At the r²SCAN level, BiSrK (F-43m) shows a crystallographic density Dx of 4.144 g/cm3, a mean nearest-neighbour distance of 3.522 Å, an a-axis length of 8.134 Å and a Bi-site bond length averaged over the 8 nearest neighbours of 3.522 Å.
At the WC level, LaNi2Ga (R-3m) (on the lattice of LaNi2Si) (remark: doubtful: the average over energy may be far from the value at the Fermi level itself, and can even change the other way) shows a near-Fermi-level density of states (DOS, window half-width ≈ 0.2 eV) of 0.734 states/eV per atom.
According to HSE06, ordered InP0.25As0.75 (P-4m2) has a calculated E_gap of 0.6 eV.
At the PBEsol level, WNbTa2C2 (P3m1) shows a softest optical mode frequency at q = 0 (negative if unstable) of 75.89 cm-1, an e-ph resistivity at 300 K (I ∥ ab) of 17.86 μΩ-cm, an e-ph resistivity at 300 K (I ∥ c) of 15.31 μΩ-cm, a λep of 0.336 and an electronic MFP λe (T = 300 K) of 9.411 nm.
According to r²SCAN, MgAgSn (F-43m) has a crystallographic density Dx of 6.125 g/cm3, a mean nearest-neighbour distance of 2.806 Å, an a-axis length of 6.480 Å and an Ag-site bond length averaged over the 8 nearest neighbours of 2.806 Å.
When AgInTe2 (I-42d) is measured, the bulk modulus is 34.01 GPa (powder). At the PBEsol level, silver indium telluride (R-3m) shows a bulk modulus of 62 GPa.
At the HSE06 level, AlGa2ScN4 (P-42m) (biaxial ε∥ = -0.8%, (100) plane) shows a calculated E_gap of 3.9 eV.
According to mBEEF, NaHf2N3 (P-3m1) has a volume of 12 Å^3/atom.
At the PBEsol level, 2H-CuYO2 (P63/mmc) (remark: without LO-TO splitting) shows a highest-frequency Γ mode without LO–TO splitting of 730 cm-1.
According to PBEsol, AlMg2Zn3Y3La3 (Imm2) has a volume of 25 Å^3/atom.
According to PET-OMat-S (machine-learned potential), CuRuMo2 (Fm-3m) (remark: without LO-TO splitting) has a highest-frequency Γ mode without LO–TO splitting of 174 cm-1.
At the HSE06 level, SnZnZr4C2 (P-6m2) (remark: doubtful: it includes the strain energy of another functional's geometry) shows an E_form of -0.8 eV atom⁻¹.